Simulation summary

crystal  symmetry  system  theory  average volume per atom [Å³/atom]  lab value
Nb2Mo5  R-3m  -  MS0  16.1  -
vanadium disilicide (VSi2)  Pnma  -  DFT (PBEsol)  13.3  VSi2 (P6422): volume 12.82 Å³/atom (diffraction)
Hf6NO  R-3  at 1.5 GPa  HSE06 hybrid DFT  17.2  -
Co2Pd3Ni3  Pm  -  DFT (PBEsol)  12.1  -
MnPt7Si2  I4/mmm  -  MACE-MPA-0 (machine-learned potential)  15.5  -
TiMo2Se6  P3m1  -  rev-vdW-DF2  20.7  -
wolframite indium tantalate  P2/c  -  PET-OMat-S (machine-learned potential)  12.5  volume 11.98 Å³/atom (diffraction)
RhNiAgRu3  Amm2  -  r2SCAN meta-GGA  13.9  -
TiRh4Al5  P4/mmm  -2.25% biaxial strain in the (001) plane  MS-B86bl  13.7  -
Pb3SnS4  C2/c  uniaxially strained by -0.5% along [001]  r2SCAN meta-GGA  26.1  -
Mg3La4Ag  P4/mmm  -  DFT (PBEsol)  28.9  -
C4H6O2S2  P-1  -  HSE06+D3  10.8  volume 10.92 Å³/atom (153 K, diffraction)
Li2MgSn  F-43m  -  sX-LDA  18.5  -
La2MnO4  I4/mmm  -  DFT (PBEsol)  13.2  -
KLiSn4Cl10  I422  at 3 gigapascals  r2SCAN meta-GGA  23.8  -
CaCd  Pnma  -  HISS  31.0  -